compound & space group & case & method & remark & result & lab value \\
\hline
Pb7S4Se3 & R-3m & +2.25% uniaxial strain along [0001], other dimensions held & GGA-PBE & - & directionally averaged hole effective mass (harmonic mean) 0.154 m_e; strain energy 3.192 meV per atom; uniaxial tensile stress (negative in compression) 1.645 GPa & - \\
berlinite aluminum orthophosphate & - & P = 15 GPa & GGA-PBE & - & directionally averaged hole effective mass (harmonic mean) 3.476 m_e & - \\
copper cadmium tin oxide Cu$_{2}$CdSnO$_{4}$ & C2/m & - & LDA+U & doubtful: the gap is so narrow that the bands may be inverted & directionally averaged hole effective mass (harmonic mean) 2.237 m_e & - \\
scandium lead tantalum oxide ScPb$_{2}$TaO$_{6}$ & P4/mmm & P4/mmm starting geometry & GGA-PBEsol & doubtful & directionally averaged hole effective mass (harmonic mean) 0.476 m_e & - \\
Cu2O & Pn-3m & -2% uniaxial strain along [110] & GGA-PBEsol & - & directionally averaged hole effective mass (harmonic mean) 0.341 m_e; strain energy 0.182 meV per atom; uniaxial tensile stress (negative in compression) -0.166 GPa & unstrained Cu2O (cuprite, Pn-3m): hole mass = 0.58 m_e \\
BeZnSeTe & P3m1 & - & LDA+SOC & - & directionally averaged hole effective mass (harmonic mean) 0.234 m_e & - \\
sodium copper sulfide NaCuS & P4/nmm & - & GGA-PBEsol & - & directionally averaged hole effective mass (harmonic mean) 0.283 m_e; G$_{VRH}$ 28.89 GPa; Young's modulus (Voigt–Reuss–Hill average) 73.74 GPa; C$_{11}$ 110.4 GPa; C$_{12}$ 22.57 GPa & - \\
Al$_{2}$GeSiO$_{7}$ & Cm & - & r²SCAN & doubtful & directionally averaged hole effective mass (harmonic mean) 1.915 m_e & - \\
ordered Hg$_{0.4}$Zn$_{0.6}$S$_{0.8}$Se$_{0.2}$ & Imm2 & [100]–[010] shear strain: +1.5% & mBJ & - & directionally averaged hole effective mass (harmonic mean) 0.521 m_e & - \\
Ba2InTaO6 & P4/mmm & -1.5% biaxial strain in the (110) plane, other dimensions held & GGA-PBEsol & doubtful & directionally averaged hole effective mass (harmonic mean) 0.612 m_e & - \\
cesium copper indium bromide Cs$_{2}$CuInBr$_{6}$ & I4/mmm & - & GGA-PBE & - & directionally averaged hole effective mass (harmonic mean) 1.020 m_e & - \\
ordered Hf$_{0.5}$Zr$_{0.25}$Ti$_{0.25}$O$_{2}$ & Pm & +3% isotropic strain within the (010) plane & GGA-PBEsol & - & directionally averaged hole effective mass (harmonic mean) 1.200 m_e; average in-plane stress (tensile positive) 9.588 GPa & - \\
Cr2AlGaO6 & R3 & - & PW91 & not the ground state; doubtful & directionally averaged hole effective mass (harmonic mean) 5.271 m_e & - \\
ordered Hf$_{0.5}$Zr$_{0.5}$O$_{2}$ & P$\bar{4}$m2 & [110]–[001] shear strain: +1.12% & GLLB-SC & doubtful & directionally averaged hole effective mass (harmonic mean) 1.722 m_e & - \\
ordered Ba$_{1.5}$Sr$_{0.5}$ZrO$_{4}$ & Amm2 & [001] axis strained uniaxially by +1.5% & mBJ & doubtful & directionally averaged hole effective mass (harmonic mean) 1.944 m_e & - \\
cubic BaTiO3 & Pm-3m & - & vdW-DF-cx & - & directionally averaged hole effective mass (harmonic mean) 1.103 m_e & - \\